Crystal & Space group & System & measured & Theory & Result \\
\hline
ZrN & Fm-3m & at 9 GPa & ZrN (Fm-3m) at ambient pressure: C11 = 471 GPa (295 K, neutron scattering); ZrN (NaCl type, Fm-3m) at ambient pressure: shear modulus = 159 GPa; ZrN (fcc, Fm-3m) at ambient pressure: Young's modulus = 510 GPa; ZrN (rock salt, Fm-3m) at ambient pressure: C12 = 88 GPa & GGA-PBE & density of states at the Fermi level 0.335 states/eV per atom; average Fermi velocity 10.19 10⁵ m/s; Voigt–Reuss–Hill shear modulus 165.8 GPa; aggregate Young's modulus Y (VRH) 417.6 GPa; stiffness matrix element C11 622.6 GPa; stiffness matrix element C12 122.3 GPa \\
Mg2BiVN4 & I-4m2 & - & - & GGA-PBEsol & density of states at the Fermi level 0.455 states/eV per atom; DOS spin polarization near E$_F$ 62.37 %; largest single-site spin moment (m$_{max}$) 1.002 μB \\